{"compound": "tetragonal ordered In0.5Ga0.5Se", "space_group": "P4/mmm, #123", "system": "+3% equibiaxial strain in (001)", "method": "PET-OMAD-S (machine-learned potential)", "volume per atom [Å³/atom]": 23.3}
{"compound": "monoclinic CdFe4O7", "space_group": "C2/c, #15", "method": "DFT-r2SCAN", "largest atomic spin magnetic moment [μB]": 3.960}
{"compound": "hexagonal NbTa2CN2", "space_group": "P-6m2, #187", "method": "DFT (LDA)", "density of states within about 0.2 eV of the Fermi energy [states/eV per atom]": 0.390}
{"compound": "trigonal InBiS2", "space_group": "P3m1, #156", "method": "DFT-PBEsol", "CBM effective mass [mₑ]": 0.97}
{"compound": "trigonal BiScPI", "space_group": "P3m1, #156", "method": "PET-OMAD-S (machine-learned potential)", "remark": "doubtful: it includes the strain energy of another functional's geometry", "E_f [eV atom⁻¹]": -0.31}
{"compound": "gamma-Ni", "system": "opposite spins on successive (001) layers", "method": "RPBE", "largest atomic spin magnetic moment [μB]": 0.168, "Drude plasma energy ħω_p averaged over directions [eV]": 5.776, "bare in-plane plasma frequency ωp,ab [eV]": 5.761, "ħω_p,c [eV]": 5.805, "mean ρ0 × λ over crystal directions [10⁻¹⁶ Ω m²]": 3.654, "bulk resistivity × MFP, basal plane [10⁻¹⁶ Ω m²]": 3.651, "experiment": "Ni (Fm-3m): ordered moment = 0.6 μB (for Ni, reduced to saturation at 0 K), plasma energy = 4.9 eV, plasma energy = 4.88 eV (Drude fit by eye to infrared optical constants), product of resistivity and mean free path = 18.3 10⁻¹⁶ Ω m² (film, 295 K, by Fuchs' model, Fuchs-Sondheimer fit of resistivity against thickness)"}
{"compound": "tetragonal Mg2SnTiO6", "space_group": "P4/mmm, #123", "method": "MACE-MPA-0 (machine-learned potential)", "remark": "without LO-TO splitting", "highest-frequency Γ mode without LO–TO splitting [1/cm]": 843}
{"compound": "hexagonal BN", "space_group": "P-6m2, #187", "system": "(0001) plane strained biaxially by +4.5%, remaining dimensions unchanged", "method": "GFN1-xTB (tight binding)", "E_strain [meV per atom]": 110.4, "mean in-plane normal stress in the tension-positive convention [GPa]": 38.04}
{"compound": "cubic PdCuNiSn", "space_group": "F-43m, #216", "method": "DFT-PBE", "E_f [eV atom⁻¹]": -0.09}
{"compound": "WS2", "space_group": "P63/mmc", "system": "+1.2% uniaxial strain along [11-20]", "method": "optB86b-vdW", "calculated smallest valence-to-conduction band gap at the same k-point [eV]": 1.767, "experiment": "unstrained WS2 (P63/mmc): smallest direct gap = 1.98 eV (300 K, A exciton transition energy, exciton binding not added)"}
{"compound": "hexagonal GeTiO4", "space_group": "P63, #173", "method": "rigid-ion Morse (force field)", "remark": "doubtful", "volume per atom [Å³/atom]": 22.0}
{"compound": "trigonal CaGaSiH", "space_group": "P3m1, #156", "method": "PBE+D3", "calculated smallest valence-to-conduction band gap at the same k-point [eV]": 1.316}
{"compound": "orthorhombic Li3AgAuBr5", "space_group": "Imm2, #44", "method": "DFT-HSE06", "calculated smallest valence-to-conduction band gap at the same k-point [eV]": 2.875}
{"compound": "tetragonal V6PtPd", "space_group": "P4/mmm, #123", "system": "-0.5% equibiaxial strain in (001)", "method": "DFT-PBE", "volume per atom [Å³/atom]": 13.9}
{"compound": "orthorhombic Pt3Cd3Pb2", "space_group": "Pmm2, #25", "method": "DFT-PBE", "calculated electronic band gap [eV]": 0.00}
{"compound": "orthorhombic MgZn2O3", "space_group": "Cmc21, #36", "system": "Cmc21 site ordering, fraction of unlike pairs = 33%", "method": "rigid-ion Morse (force field)", "volume per atom [Å³/atom]": 11.8}
{"compound": "rhombohedral ordered Ba0.5Sr0.5O", "space_group": "R-3m, #166", "system": "-1.5% equibiaxial strain in (0001)", "method": "MACE-MPA-0 (machine-learned potential)", "E_strain [meV per atom]": 4.038, "mean in-plane normal stress in the tension-positive convention [GPa]": -2.248}
{"compound": "hexagonal ordered W0.5Mo0.5S2", "space_group": "P-6m2, #187", "system": "+1.2% equibiaxial strain in (0001)", "method": "vdW-DF", "CBM effective mass [mₑ]": 0.70}
{"compound": "CuPt-type In0.5Ga0.5As", "system": "-0.5% equibiaxial strain in (0001)", "method": "DFT-PBE", "remark": "without LO-TO splitting", "highest-frequency Γ mode without LO–TO splitting [1/cm]": 235}
{"compound": "baddeleyite (ZrO2)", "method": "DFT-PBEsol", "calculated electronic band gap [eV]": 3.59, "experiment": "band gap = 5.5 eV"}
{"compound": "rhombohedral CoNi2Cu2", "space_group": "R3m, #160", "method": "DFT-PBE", "density of states within about 0.2 eV of the Fermi energy [states/eV per atom]": 0.978, "spin polarization near EF [%]": -61.72, "largest atomic spin magnetic moment [μB]": 1.655}
{"compound": "orthorhombic Pr3Fe8B6", "space_group": "Fmmm, #69", "method": "DFT-PBE", "E_f [eV atom⁻¹]": -0.26}
{"compound": "TiSTe", "system": "two-dimensional (2D) nanosheet, biaxial strain ε∥ = +2%", "method": "DFT-r2SCAN", "E_strain [meV per atom]": 7.163, "mean in-plane 2D stress (positive = tensile) [N/m]": 1.531}
{"compound": "Ru4SiGe3", "space_group": "R3", "method": "DFT-HSE06", "calculated electronic band gap [eV]": 0.60}